DFT results

DFT-PBEsol run on WTiO4 (space group Cmmm), (010)-plane biaxial strain: +3%, cell clamped out of plane finished: calculated Eg = 0.00 eV
DFT-PBE run on NbRu3O8 (space group Cmmm), at 4 GPa finished: average DOS within approximately ±0.4 eV of the Fermi level = 0.523 states/eV per atom
DFT-PBE run on BeF2 (space group P6222) (remark: doubtful) finished: volume per atom = 12.6 Å³ per atom; vs experiment: volume = 12.43 Å³/atom (diffraction)
DFT-PBEsol run on In4GaAl2P7 (space group R3m), [0001] axis strained uniaxially by -2% finished: lattice parameter a = 4.047 Å, unit-cell edge length c = 67.81 Å, ρ = 4.142 g/cm^3, average nearest-neighbor distance = 2.413 Å, distance from aluminum to the closest atom in its first coordination shell = 2.334 Å, distance from aluminum to the furthest atom in its first coordination sphere = 2.427 Å
PET-OMat-S (machine-learned potential) run on Ca2TiVO6 (space group P4/mmm) finished: arithmetic mean of the Voigt and Reuss shear moduli = 80.48 GPa, E_Hill = 209.2 GPa, stiffness matrix element C11 = 277.9 GPa, stiffness matrix element C12 = 104.7 GPa, stiffness matrix element C13 = 133.3 GPa, stiffness matrix element C33 = 268.8 GPa
DFT (LDA) run on PbCd5S2Se4 (space group Cm) (remark: doubtful: it includes the strain energy of another functional's geometry) finished: ΔHf = -0.49 eV/atom
DFT (LDA) run on TaSn2S3Se3 (space group P3m1), pressure: 1 GPa finished: volume per atom = 21.2 Å³ per atom
DFT-PBE run on NaCuAl2O4 (space group P-6m2) finished: ρ = 3.914 g/cm^3, average nearest-neighbor distance = 1.937 Å, lattice parameter a = 2.908 Å, unit-cell edge length c = 11.85 Å, mean distance between the sodium site and the 2 closest atoms = 2.098 Å
rev-vdW-DF2 run on NbReS4 (space group P-6m2), pressure: 2 GPa finished: lattice parameter a = 3.253 Å, unit-cell edge length c = 11.56 Å, ρ = 6.386 g/cm^3, average nearest-neighbor distance = 2.429 Å, mean distance between the niobium site and the 6 closest atoms = 2.458 Å
vdW-DF-C09 run on InGaO3 (space group Pm-3m) (remark: doubtful) finished: average DOS within approximately ±0.2 eV of the Fermi level = 0.363 states/eV per atom
DFT-HSE06 run on ordered BaZr0.5Ti0.5O3 (space group Pmm2), in the unit cell of Pb2ZrTiO6 finished: calculated direct band gap = 3.904 eV
DFT-PBE run on Na3SbO3 (space group I-43m), pressure: 6 GPa finished: volume per atom = 14.2 Å³ per atom
DFT-PBEsol run on ordered Hf0.75Ti0.25O2 (space group Immm), (001)-plane biaxial strain: +2.25%, cell clamped out of plane (remark: doubtful) finished: energy relative to the unstrained structure = 21.68 meV per atom
DFT-PBE run on CoAg2Cu (space group Ama2), [010] axis strained uniaxially by -1% finished: average DOS within approximately ±0.2 eV of the Fermi level = 0.726 states/eV per atom, near-EF spin polarization = -57.60 %, maximum local spin moment = 1.573 μB
GFN1-xTB (tight binding) run on Ga2Al2SbAs3 (space group Cm) finished: arithmetic mean of the Voigt and Reuss shear moduli = 24.24 GPa, E_Hill = 64.12 GPa, Hill-averaged Poisson ratio = 0.323, empirical-model Hv = 3.660 GPa, longitudinal acoustic velocity (polycrystalline average) = 4.441 km/s, transverse sound velocity vt of the polycrystalline aggregate = 2.272 km/s
DFT-PBEsol run on ordered Mg0.5Cd0.5Cl2, 2D sheet, +2% in-plane uniaxial strain perpendicular to the shortest lattice vector finished: lattice parameter a = 3.681 Å, unit-cell edge length b = 6.572 Å, average nearest-neighbor distance = 2.536 Å, geometric thickness (center to center of the outermost atoms) = 2.823 Å, distance from chlorine to the closest atom in its first coordination shell = 2.516 Å, distance from chlorine to the furthest atom in its first coordination sphere = 2.650 Å